* trigonal Pd$_2$In$_3$ [P$\bar{3}$m1, No. 164], under uniaxial strain of +2.4% in the [0001] direction, other dimensions fixed: BLYP density of states within about 0.2 eV of the Fermi level 0.299 states/eV per atom, uniaxial stress, positive in tension 2.252 GPa
* Hf3Zr2S6Se4 [P3m1], at 2 GPa: rVV10 (remark: without LO-TO splitting) top optical phonon 332 cm⁻¹
* Mg2Co3Ga [R-3m], +1% biaxial strain in the (0001) plane: r2SCAN net moment 0.70 μB per atom
* rhombohedral SrCaNI [R$\bar{3}$m, No. 166]: PBEsol volume 24.0 Å³ per atom
* BeAg2SnTe4 [I-42m]: PBEsol density of states within about 0.2 eV of the Fermi level 0.198 states/eV per atom
* BaRhAg2 [R3m]: PET-MAD-S 1.6 (machine-learned potential) energy of formation -0.13 eV per atom
* tetragonal MgLa$_2$InN [P4/mmm, No. 123]: AM05 volume 23.5 Å³ per atom
* rhombohedral MoV$_2$S$_6$ [R$\bar{3}$, No. 148], +0.8% axial strain in the [11$\bar{2}$0] direction: PBEsol+DMFT largest lasting moment of a d shell in the paramagnet 0.379 μB, largest instantaneous moment of a d shell 1.852 μB, mass enhancement of the quasiparticles 1.318
* tetragonal ordered Cs$_{0.5}$Rb$_{0.5}$SrAs [P4mm, No. 99]: PBEsol (remark: without LO-TO splitting) top optical phonon 155 cm⁻¹
* orthorhombic ordered Ge$_{0.75}$Sn$_{0.25}$O$_2$ [Pmmm, No. 47]: DD-RSH-CAM computed smallest direct gap 4.708 eV
* BaBi2S3O3 [Cm]: r2SCAN+D3(BJ) (remark: doubtful: it includes the strain energy of another functional's geometry) energy of mixing from BaBi2O6 and BaBi2S6 in the P-31m structure -21.65 meV/atom
* triclinic CuC$_2$N$_2$S$_2$ [P$\bar{1}$, No. 2]: rVV10+SOC net moment 0.00 μB per atom
* rhombohedral BaAu$_2$Sn [R$\bar{3}$m, No. 166]: r2SCAN+SOC density of states within about 0.2 eV of the Fermi level 0.400 states/eV per atom, mean Fermi velocity 7.673 10⁵ m/s
* orthorhombic TiPdAu$_2$ [Pmmn, No. 59]: EAM (force field) (remark: without LO-TO splitting) top optical phonon 209 cm⁻¹
* rhombohedral Ag$_2$Li$_2$SrP$_2$ [R$\bar{3}$m, No. 166]: r2SCAN mean electron mass 0.34 electron masses
* trigonal Ti$_2$RuAl$_3$ [P3m1, No. 156]: r2SCAN resistivity times mean free path, ρλ (along c) 23.87 10⁻¹⁶ Ω m²
* Na3ScO3 [Pm-3m]: HSE06 volume 12.7 Å³ per atom
* monoclinic Mg$_6$Ga$_3$Si$_2$Ge [C2, No. 5]: r2SCAN energy of formation -0.15 eV per atom
* tetragonal GaSb [P4$_2$/mnm, No. 136]: optB88-vdW computed band gap 0.00 eV [expt.: GaSb (sphalerite, F-43m): band gap 0.68 eV (298 K)]
* LiSnN [P63mc]: vdW-DF3-opt1 volume 15.0 Å³ per atom
* tetragonal BaAgO$_2$ [P4/mmm, No. 123]: MACE-MPA-0 (machine-learned potential) volume 17.6 Å³ per atom
* In4AsP3 [Pm-3m], -2% uniaxial strain along [110]: r2SCAN volume 21.1 Å³ per atom
* hexagonal Ca$_2$InCuP$_2$ [P$\bar{6}$m2, No. 187], in the Ca$_2$AuCuP$_2$ lattice: PET-MAD-S 1.6 (machine-learned potential) lowest optical phonon at the zone centre (negative if imaginary) -95.93 cm⁻¹
* LaTiP2 [R-3m]: PET-OMAD-S (machine-learned potential) elastic constant C44 82.77 GPa, Poisson's ratio (Hill average) 0.258, longitudinal speed of sound in a polycrystal 5.761 km/s, transverse speed of sound in a polycrystal 3.292 km/s, elastic Debye temperature 402.3 K
* orthorhombic In$_3$AlP$_3$N [Pmm2, No. 25]: MACE-MPA-0 (machine-learned potential) volume 21.4 Å³ per atom
* rhombohedral Sc$_2$PbSnO$_6$ [R3, No. 146]: SevenNet-l3i5 (machine-learned potential) (remark: without LO-TO splitting) top optical phonon 627 cm⁻¹
* Fr2AgGaF6 [Fm-3m], -0.75% biaxial strain parallel to (111): r2SCAN+D3(BJ)-ATM volume 17.3 Å³ per atom
* rhombohedral YSbO$_3$ [R3m, No. 160]: MACE-MPA-0 (machine-learned potential) bulk modulus 71 GPa
* cubic PdSn$_2$ [Fm$\bar{3}$m, No. 225]: r2SCAN energy of formation -0.35 eV per atom [expt.: PdSn2 (I41/acd): formation enthalpy -150 kJ/mol (at 300 K, by direct drop calorimetry)]
* tetragonal HfW$_2$VC$_4$ [P4/mmm, No. 123]: r2SCAN density of states within about 0.2 eV of the Fermi level 0.441 states/eV per atom
* cubic OsPdBi [F$\bar{4}$3m, No. 216]: r2SCAN+SOC density of states within about 0.2 eV of the Fermi level 0.613 states/eV per atom, mean Fermi velocity 4.980 10⁵ m/s
* orthorhombic YZrB$_4$ [Immm, No. 71]: mBEEF volume 11.0 Å³ per atom